Computed values

formula; space group; system; theory; remark; result; observed
ordered Mg0.5Cd0.25Hg0.25Te; I-4; Sb incorporated on the Te sublattice (SbTe), 1/16 substitution; HISS; -; computed largest E_g near the Fermi energy 1.330 eV; -
LaYCN2O2; P3m1; neutral vacancy on the O sublattice (VO) (next to 1 La and 3 Y), cell size N_atoms = 28; HSE06; -; "computed largest E_g near the Fermi energy 3.509 eV; computed gap between the highest occupied and lowest unoccupied levels 1.524 eV"; -
GaI2; C2/m; -; HSE06+D3(BJ); -; "computed largest E_g near the Fermi energy 2.242 eV; computed gap between the highest occupied and lowest unoccupied levels 2.242 eV"; -
Ruddlesden-Popper Ba2SnO4; I4/mmm; C substituting for O (next to 1 Sn), 5% C; PBEsol; -; "computed largest E_g near the Fermi energy 1.074 eV; computed gap between the highest occupied and lowest unoccupied levels 1.074 eV"; -
TaOCl2Br; C2/m; neutral vacancy on the Ta sublattice (VTa), cell size N_atoms = 30; r2SCAN+D3(BJ); -; "computed largest E_g near the Fermi energy 1.699 eV; computed gap between the highest occupied and lowest unoccupied levels 0.216 eV"; -
ZrGe2N4; Cc; -; HSE06; -; "computed largest E_g near the Fermi energy 2.702 eV; computed gap between the highest occupied and lowest unoccupied levels 2.702 eV"; -
Zr2Sn3S10; P-3m1; Bi substituting for Sn (site 2 of 2), 1 in 9; RS-DDH; -; "computed largest E_g near the Fermi energy 0.549 eV; computed gap between the highest occupied and lowest unoccupied levels 0.000 eV"; -
ordered GaP0.8Sb0.2; R3m; -; HSE06; -; "computed largest E_g near the Fermi energy 0.650 eV; computed gap between the highest occupied and lowest unoccupied levels 0.650 eV"; -
Ga6P2As3Sb; Pmm2; neutral Sb-on-P antisite (SbP), cell size N_atoms = 24; PBEsol; -; "computed largest E_g near the Fermi energy 0.289 eV; computed gap between the highest occupied and lowest unoccupied levels 0.289 eV"; -
ordered Ba0.5Sr0.5SO4; P-3m1; -; RS-DDH; -; "computed largest E_g near the Fermi energy 9.038 eV; computed gap between the highest occupied and lowest unoccupied levels 9.038 eV"; -
chalcopyrite ZnSnAs2; I-42d; -; HSE06; -; "computed largest E_g near the Fermi energy 0.665 eV; computed gap between the highest occupied and lowest unoccupied levels 0.665 eV"; band gap 0.75 eV
CoGeTe; Pbca; neutral vacancy on the Co sublattice (VCo), cell size N_atoms = 24; LC-ωPBE; -; "computed largest E_g near the Fermi energy 0.609 eV; computed gap between the highest occupied and lowest unoccupied levels 0.000 eV"; undoped CoGeTe (orthorhombic, Pbca): band gap 0.6 eV (approximate)
CaPdBN; P4/nmm; -; HISS+SOC; -; "computed largest E_g near the Fermi energy 0.361 eV; computed gap between the highest occupied and lowest unoccupied levels 0.361 eV"; -
chalcopyrite CuAlSe2; -; Fe incorporated on the Cu sublattice (FeCu), 1/8 substitution; PBEsol; -; "computed largest E_g near the Fermi energy 0.506 eV; computed gap between the highest occupied and lowest unoccupied levels 0.000 eV"; undoped CuAlSe2 (I-42d): band gap 2.67 eV (295 K)
Cd6HgS5Se2; R3m; neutral vacancy on the S sublattice (VS) (site 3 of 5), cell size N_atoms = 42; PBEsol; -; "computed largest E_g near the Fermi energy 0.256 eV; computed gap between the highest occupied and lowest unoccupied levels 0.256 eV"; -
ordered Mg0.25Cd0.25Zn0.5O; P-42m; Al incorporated on the Mg sublattice (AlMg), 1/4 substitution; HSE06; -; "computed largest E_g near the Fermi energy 2.161 eV; computed gap between the highest occupied and lowest unoccupied levels 0.000 eV"; -
SrAsH; R3m; neutral interstitial O atom (O(i)), cell size N_atoms = 48; r2SCANh; -; "computed largest E_g near the Fermi energy 1.519 eV; computed gap between the highest occupied and lowest unoccupied levels 1.519 eV"; -
Ba3FeO4; R-3c; Al incorporated on the Fe sublattice (AlFe), 1/4 substitution; HSE06; doubtful: the moment doesn't fit the electron count, so bands are partly filled on this k-mesh; "computed largest E_g near the Fermi energy 2.571 eV; computed gap between the highest occupied and lowest unoccupied levels 0.000 eV; net magnetic moment of the simulation cell (spin only) 12.75 Bohr magnetons; highest spin magnetic moment among all atomic sites 3.518 Bohr magnetons"; -
SiS2; P21/c; In incorporated on the Si sublattice (InSi), doped with 6.25% indium; r2SCAN0; -; "computed largest E_g near the Fermi energy 3.660 eV; computed gap between the highest occupied and lowest unoccupied levels 1.187 eV; net magnetic moment of the simulation cell (spin only) 1 Bohr magnetons; highest spin magnetic moment among all atomic sites 0.451 Bohr magnetons"; -
CsCuBi2S4; P21/m; Te substituting for S (next to 4 Bi), 1 in 16; HSE06; doubtful: the cells may differ in a second way, such as a distortion that only some of them made, so their differences needn't come from the stated change; "computed largest E_g near the Fermi energy 1.205 eV; computed gap between the highest occupied and lowest unoccupied levels 1.205 eV"; -
Ga2AlBN4; P-42m; Ge incorporated on the B sublattice (GeB), 1/4 substitution; r²SCAN; -; "computed largest E_g near the Fermi energy 2.939 eV; computed gap between the highest occupied and lowest unoccupied levels 0.000 eV"; -
Hg2TeBr3; P21/c; neutral Te-on-Hg antisite (4-fold site), 24-atom cell; r2SCAN+rVV10; -; "computed largest E_g near the Fermi energy 1.250 eV; computed gap between the highest occupied and lowest unoccupied levels 1.250 eV"; undoped Hg2TeBr3 (P21/c): band gap 2.03 eV (optical absorption edge)
Ba2Se3S; P1; -; MN12-SX; doubtful: differences from other cells or methods may come from unequal k-meshes, smearings or other settings; "computed largest E_g near the Fermi energy 1.881 eV; computed gap between the highest occupied and lowest unoccupied levels 1.881 eV"; -
sillimanite (Al2SiO5); -; As incorporated on the Al sublattice (AsAl) (6-fold site), 1/8 substitution; HSE06; -; "computed largest E_g near the Fermi energy 4.640 eV; computed gap between the highest occupied and lowest unoccupied levels 4.640 eV"; undoped Al2SiO5 (Pnma): band gap 9.1 eV (single crystal, XPS valence edge plus core-level electron energy loss onset)
BaMnS2O8; R-3; -; HSE06; -; "computed largest E_g near the Fermi energy 6.310 eV; computed gap between the highest occupied and lowest unoccupied levels 6.310 eV; highest spin magnetic moment among all atomic sites 4.514 Bohr magnetons"; -
Sr2ZnNSb; P21/m; In incorporated on the Zn sublattice (InZn), 1/8 substitution; HSE06; -; "computed largest E_g near the Fermi energy 0.543 eV; computed gap between the highest occupied and lowest unoccupied levels 0.000 eV"; -
BaYF5; C2/c; Se incorporated on the F sublattice (SeF) (2-fold site), 1/20 substitution; r2SCAN+D3(BJ)-ATM; -; "computed largest E_g near the Fermi energy 4.314 eV; computed gap between the highest occupied and lowest unoccupied levels 1.006 eV"; -
FrAgS; Cmcm; neutral Fr self-interstitial (Fr(i)), cell size N_atoms = 24; HSE06; -; "computed largest E_g near the Fermi energy 2.455 eV; computed gap between the highest occupied and lowest unoccupied levels 0.000 eV"; -
KNa4I5; Immm; Sr substituting for K, 1 in 5; HSE06; -; "computed largest E_g near the Fermi energy 4.415 eV; computed gap between the highest occupied and lowest unoccupied levels 0.000 eV"; -
LaPbO2Cl; P21/m; -; HSE12; -; "computed largest E_g near the Fermi energy 4.567 eV; computed gap between the highest occupied and lowest unoccupied levels 4.567 eV"; -
BaZnO2; Cmcm; neutral vacancy on the O sublattice (VO) (site 2 of 2), cell size N_atoms = 32; HSE06; -; "computed largest E_g near the Fermi energy 2.712 eV; computed gap between the highest occupied and lowest unoccupied levels 2.712 eV"; -
scheelite LuPO4; -; Ba incorporated on the Lu sublattice (BaLu), 1/4 substitution; MS1; -; "computed largest E_g near the Fermi energy 5.026 eV; computed gap between the highest occupied and lowest unoccupied levels 0.402 eV"; undoped LuPO4 (I41/amd): band gap 8.27 eV (approximate)